Y3Au4 (R-3): calculated and measured properties

### Lattice constant a
| source | value | notes |
|---|---|---|
| experiment | 13.366 Å | 296 K, X-ray diffraction |
| r²SCAN | 13.42 Å | calculated |

### Lattice constant c
| source | value | notes |
|---|---|---|
| experiment | 5.964 Å | 296 K, X-ray diffraction |
| r²SCAN | 6.016 Å | calculated |